DFT results

MgLaAlO4 [I4mm] | TPSS | theoretical band gap 2.60 eV
V2SSeTe2 [P3m1] | PBE+D3(BJ) | theoretical band gap 0.00 eV
Rb₂PtC₂ [P-3m1], lattice parameters set to K₂PtC₂ values | GGA-PBE | theoretical band gap 1.22 eV
TiSiC₂ [P6₃mc] | GW (G₀W₀@PBEsol) | theoretical band gap 1.61 eV
ScTaO₄ [Cmmm] | HSE | theoretical band gap 3.73 eV
Al₄TeSeS₂ [P3m1], lattice parameters set to Ga₄TeSeS₂ values | HSEsol | theoretical band gap 1.50 eV
ordered NbAs₀.₅P₀.₅ [Imm2], -0.8% (001) biaxial strain | GGA-PBEsol | theoretical band gap 0.00 eV
GeSnBr₂I₂ [R3m] | GGA-PBE | theoretical band gap 1.80 eV
AuAg₂CuIn [R3m], P = 4 GPa | LDA | theoretical band gap 0.00 eV
Ba₃ZrHf₂O₉ [P-3m1] | GGA-PBE | theoretical band gap 3.45 eV
InCl₃, ultrathin sheet | PBE0@PBE | theoretical band gap 6.19 eV
SnSi₅C₆ [P31m] | PBE0@PBE | theoretical band gap 3.95 eV
Zn₂SnTe₃ [P3m1], lattice parameters set to Zn₂GeTe₃ values | HSE06@PBE | theoretical band gap 0.62 eV
Ba₂TiZrO₆ [P4/mmm], lattice parameters set to Ba₂HfZrO₆ values | GGA-PBE | theoretical band gap 2.08 eV [experiment: unstrained Ba2TiZrO6 (alloy, Pm-3m): band gap = 3.3 eV (diffuse reflectance)]
Ge₄STeSe₂ [Pm], -0.5% (001) biaxial strain | GGA-PBE | theoretical band gap 0.72 eV
HgClI [P-4m2], +1.5% [100]/[001] shear strain | GW (G₀W₀@PBE) | theoretical band gap 1.48 eV
LiPt₇ [Fm-3m], -0.8% [110] uniaxial strain | GGA-PBE | theoretical band gap 0.00 eV
CdBi₅ [P-62m], P = 6 GPa | GGA-PBE | theoretical band gap 0.00 eV
rhombohedral LaAlO₃, -1% (0001) biaxial strain | GGA-PBE | theoretical band gap 3.83 eV [experiment: unstrained LaAlO3 (R-3c): band gap = 5.6 eV (single crystal, optical measurement)]
Bi₂Te₃ [R-3m] | r2SCAN+rVV10 | theoretical band gap 0.45 eV [experiment: band gap = 0.15 eV (0 K)]
GaTaAs₂Br₂ [Pm] | PBE+D3(BJ) | theoretical band gap 0.36 eV
ordered Hf₀.₇₅Zr₀.₂₅Se₂, ultrathin sheet, uniaxial Δa/a0 = +6%, with a the shortest lattice vector | r²SCAN | theoretical band gap 0.95 eV
NbSeS [P-3m1] | LDA | theoretical band gap 0.00 eV
HfTi₂V₂N₅ [Immm] | GGA-PBEsol | theoretical band gap 0.00 eV